HgTa2O6 (mercury tantalum oxide) in #136 ((001) biaxial strain, ε = +3%) was studied in DFT-HSE06, where its lattice constant a equals 5.042 Å, its unit-cell edge length c equals 9.313 Å, its ρ equals 9.238 g/cm3, its mean nearest-neighbour distance equals 2.035 Å, its minimum first-shell distance around Ta equals 1.993 Å and its longest Ta–neighbour distance in the first coordination sphere equals 2.008 Å.
the Co-Rh-Ni compound Co7RhNi2 in #156 was studied in DFT-PBEsol, where its electronic density of states near the Fermi level (within about 0.2 eV) equals 1.017 states/eV per atom, its spin polarization near the Fermi level equals -45.13 % and its highest spin moment of any atom equals 1.692 μ_B.
Within r2SCAN+D3(BJ), In2AlGaSe6 (indium aluminum gallium selenide) in #160 (-1.5% uniaxial strain parallel to [11-20]) is found to have a volume of 25 A^3/atom.
CS2 in #136 was studied in vdW-DF-cx, where its C11 equals 3.95 GPa, its C12 equals 3.69 GPa, its C13 equals 2.31 GPa, its C33 equals 5.27 GPa and its C44 equals 2.34 GPa.
Within DFT-PBEsol, Ni4B3 in Pnma (at 9 GPa) is found to have an electronic density of states near the Fermi level (within about 0.4 eV) of 0.332 states/eV per atom.
Ag2HfCl6 (silver hafnium chloride) in #148 was studied in DFT (LDA), where its polycrystalline shear modulus in the Voigt-Reuss-Hill approximation equals 10.59 GPa, its polycrystalline Young's modulus (Hill) equals 28.79 GPa, its C11 equals 50.22 GPa, its C12 equals 28.08 GPa and its C13 equals 25.12 GPa.
Sn7Ge7Si2 in #156 (biaxially strained by -3% in the (10-10) plane, cell otherwise fixed) was studied in MS2, where its calculated electronic band gap equals 0.0 eV.
Ba3SSe2 in #164 ((11-20) biaxial strain, ε = +2%) was studied in DFT (LDA), where its elastic strain energy equals 6.363 meV per atom and its mean in-plane stress σ_∥ (positive = tensile) equals 1.596 GPa.
Nb5C4N in #166 (P = 2.5 GPa) was studied in DFT-r2SCAN, where its electronic density of states near the Fermi level (within about 0.2 eV) equals 0.368 states/eV per atom.
Within LDA (VWN), LiIrPb2O6 (lithium iridium lead oxide) in #146 is found to have an electronic density of states near the Fermi level (within about 0.2 eV) of 0.416 states/eV per atom.
Within M06-SX, TiPt2S5Se in P3m1 (+1% biaxial strain in the (0001) plane) is found to have a calculated lowest direct band-gap energy E_dir of 1.152 eV.
In experiments on SrSnO3 (Pnma), the volume is 13.07 Å³/atom (diffraction). tetragonal SrSnO3 in #140 was studied in DFT-HSE06, where its volume equals 13 A^3/atom.
Sn8GePb7 in #81 (biaxially strained by -2.4% in the (110) plane, cell otherwise fixed) was studied in DFT-r2SCAN, where its mean nearest-neighbour distance equals 2.804 Å, its minimum first-shell distance around Pb equals 2.733 Å and its longest Pb–neighbour distance in the first coordination sphere equals 2.936 Å.
the Fe-Pt compound Fe3Pt2 in #164 was studied in DFT-PBEsol, where its total magnetic moment per atom equals 2.0 μB per atom.
Within r2SCAN+rVV10, ScGeSbSe4 in #160 ((0001) biaxial strain, ε = +1.6%) is found to have a volume of 25 A^3/atom.
Within BEEF-vdW, CaGe4O4 in #141 (remark: doubtful: it relaxed to a cell whose proportions differ from the given one's by over 8%) is found to have a calculated electronic band gap of 0.0 eV.